Calculated properties

rhombohedral Sc2MgO4 (space group #160) was studied in r²SCAN+D3(BJ)-ATM (remark: without LO-TO splitting), where its highest zone-center phonon equals 671 cm⁻¹.

Within DFT (PBEsol), MgY2F8 (space group C2/m) (-1.5% uniaxial strain along [010]) is found to have an energy relative to the unstrained cell of 1.636 meV/atom and a uniaxial stress, positive in tension of -2.709 GPa.

tetragonal ZrMo2N (space group #129) was studied in PET-MAD-S 1.6 (machine-learned potential), where its shear modulus (Hill average) equals 120.8 GPa, its Young's modulus (Hill average) equals 305.8 GPa, its elastic constant C11 equals 382.0 GPa, its elastic constant C12 equals 147.1 GPa, its elastic constant C13 equals 131.3 GPa and its elastic constant C33 equals 376.4 GPa.

cubic ordered HgTe0.75S0.25 (space group #215) was studied in DFT-LDA (remark: doubtful: it includes the strain energy of another functional's geometry), where its formation energy equals -0.17 eV per atom.

orthorhombic BaAuSn (space group #44) was studied in r²SCAN+SOC, where its density of states within about 0.2 eV of the Fermi level equals 0.317 states/eV per atom.

Within DFT (PBEsol), hexagonal YC2 (space group #191) is found to have a volume of 9.6 Å³ per atom. When YC2 (I4/mmm) is measured, the volume is 13.95 Å³/atom (diffraction).

Within WC, ilmenite-type MgGeO3 (space group R-3) is found to have a calculated band gap of 3.81 eV. In the lab, MgGeO3 (Pbca) shows an optical gap of 5.68 eV (polycrystal, 295 K, diffuse reflectance).

Sn3Ge4C (space group P3m1) (+2% uniaxial strain along [0001], other dimensions held) was studied in HSE06 hybrid DFT (remark: doubtful), where its density of states within about 0.2 eV of the Fermi level equals 0.098 states/eV per atom.

Within r2SCAN meta-GGA, rhombohedral AlB4N5 (space group #160) ((0001) plane strained biaxially by -0.5%) (remark: without LO-TO splitting) is found to have a highest zone-center phonon of 1269 cm⁻¹.

Within DFT (PBEsol), hexagonal NbPdAl (space group #194) is found to have a phonon-limited resistivity at 300 K of 35.0 μΩ cm.

hexagonal Ti2CAs (space group #194) was studied in r2SCAN meta-GGA, where its resistivity from phonons at 300 K (in the basal plane) equals 49.66 μΩ cm, its resistivity from phonons at 300 K (along c) equals 32.11 μΩ cm, its electron-phonon coupling constant λ equals 0.727 and its electrons' mean free path at 300 K equals 3.123 nm.

Within DFT (PBEsol), tetragonal Nb3VNi4 (space group #107) is found to have a longitudinal speed of sound in a polycrystal of 5.694 km/s, a transverse speed of sound in a polycrystal of 2.458 km/s and an elastic Debye temperature of 347.0 K.

Within HSE06 hybrid DFT, triclinic Na2YAgIBr5 (space group #1) is found to have a volume of 33.8 Å³ per atom.

Within DFT-LDA, hexagonal Zr4InSiC2 (space group #187) (remark: doubtful: it includes the strain energy of another functional's geometry) is found to have a formation energy of -0.84 eV per atom.

wurtzite ZnO (space group P63mc) was studied in MACE-MPA-0 (machine-learned potential), where its volume equals 12.4 Å³ per atom. When it is measured, the volume is 11.90 Å³/atom (293 K, diffraction).

cubic TaNi2In (space group #225) was studied in DFT (PBEsol), where its formation energy equals -0.21 eV per atom.

AlB2-type HfB2 (space group P6/mmm) was studied in r2SCAN meta-GGA, where its phonon-limited resistivity at 300 K equals 5.0 μΩ cm. As measured, HfB2 (P6/mmm) has a resistivity of 11 μΩ cm.

rhombohedral LaFeAl4Ge2 (space group #166) was studied in r2SCAN meta-GGA, where its density equals 4.769 g/cm³, its mean distance to the nearest neighbour equals 2.555 Å, its lattice constant a equals 4.082 Å, its lattice constant c equals 32.42 Å and its mean distance from the Fe site to its 8 nearest neighbours equals 2.467 Å.

Within r²SCAN+rVV10, orthorhombic CBrN (space group #59) (remark: doubtful: it relaxed to a cell whose proportions differ from the given one's by over 8%) is found to have a volume of 21.1 Å³ per atom.

Within r2SCAN meta-GGA, LaMgAg (space group I4/mmm) is found to have a resistivity times mean free path, ρλ (along c) of 15.86 10⁻¹⁶ Ω m².

orthorhombic ordered Ba0.75Ca0.25S (space group #65) was studied in DFT (PBEsol), where its formation energy equals -2.13 eV per atom.

tetragonal Hf2VIn (space group #123) was studied in PET-OMat-S (machine-learned potential), where its lowest optical phonon at the zone centre (negative if imaginary) equals 88.91 cm⁻¹.

Within PET-OMAD-S (machine-learned potential), orthorhombic ordered In0.2Ga0.8Sb (space group #44) is found to have an elastic Debye temperature of 222.2 K.

Within DFT-LDA, monoclinic Na3GaP2O8 (space group #12) (remark: doubtful: it includes the strain energy of another functional's geometry) is found to have a formation energy of -2.52 eV per atom.

hexagonal MgTiAu2Si2 (space group #187) was studied in DFT (PBEsol), where its formation energy equals -0.51 eV per atom.

Within DFT (PBEsol), tetragonal CaSnN2 (space group #122) is found to have an electron effective mass of 0.24 electron masses.

tetragonal HfSiSe4 (space group #141) was studied in DFT (PBEsol) (remark: without LO-TO splitting), where its highest zone-center phonon equals 464 cm⁻¹.

Cd2Zn3S2Se3 (space group R3m) (-2% biaxial strain in the (11-20) plane) was studied in HSE06 hybrid DFT (remark: without LO-TO splitting), where its highest zone-center phonon equals 333 cm⁻¹.

cubic ZrCo3B (space group #221) (lattice parameters set to ZrRh3B values) was studied in MACE-MPA-0 (machine-learned potential) (remark: without LO-TO splitting), where its highest zone-center phonon equals 460 cm⁻¹.

CsLaSeTe (space group R3m) was studied in HSE06 hybrid DFT, where its calculated band gap equals 2.39 eV.

2H-AlN ((11-20) plane strained biaxially by -1.5%) was studied in MEAM (force field), where its volume equals 10.4 Å³ per atom. When unstrained AlN (P63mc) is measured, the volume is 10.43 Å³/atom (diffraction).

Within PBEsol+DMFT, TiPdIn (space group Cmcm) is found to have a largest lasting moment of a d shell in the paramagnet of 0.453 μB, a largest instantaneous moment of a d shell of 1.685 μB and a mass enhancement of the quasiparticles of 1.445.